DFT results

## YCuAs2 (yttrium copper arsenide) (P4/nmm), (100) surface, 5.8 Å film
DFT-PBEsol results
calculated energy gap: 0.0 eV

## Na5ReO6 (sodium rhenium oxide) (C2/m)
DFT (r2SCAN) results
calculated energy gap: 2.6 eV

## (111) face-centered cubic ruthenium surface, 13.0 Å film
WC results
calculated energy gap: 0.0 eV
expt.: bulk Ru (P63/mmc): band gap 0 eV (a metal, no gap)

## (11-20) magnesium germanium nitride surface (P3m1), 9.6 Å film
DFT-PBEsol results
calculated energy gap: 0.8 eV
expt.: MgGeN2 (Pna21): band gap 4.28 eV (film, optical transmittance)

## ordered Ba0.5Sr0.5Zr0.5Ti0.5O3 (Pmmm)
PBE+U results
calculated energy gap: 2.6 eV

## ordered In0.5Al0.5N (R3m)
LAK results
calculated energy gap: 1.6 eV
expt.: In0.5Al0.5N (alloy, wurtzite, P63mc): optical gap 2.56 eV (film, sputtered on sapphire, degenerate n-type 10^20-10^21 cm-3, Burstein-Moss shifted)

## (001) monoclinic hafnium oxide surface, 10.5 Å film
PW91 results
calculated energy gap: 4.2 eV
expt.: bulk HfO2 (monoclinic, P21/c): band gap 5.8 eV

## SnSb2Te4 (R-3m), two-dimensional crystal, 2 layers
r2SCAN+rVV10 results
calculated energy gap: 0.5 eV

## (110) NaAlAsI surface (Fmmm), 14.7 Å film
HSE06@PBE results
calculated energy gap: 1.2 eV

## (110) zinc blende gallium antimonide surface, 6.6 Å film
revPBE results
calculated energy gap: 0.2 eV
expt.: bulk GaSb (sphalerite, F-43m): band gap 0.72 eV (at Γ)

## (110) Sc2CN surface (P4/mmm), 6.9 Å film
DFT-PBE results
calculated energy gap: 0.0 eV

## CuSnS2 (copper tin sulfide) (P4mm)
rev-vdW-DF2 results
calculated energy gap: 0.0 eV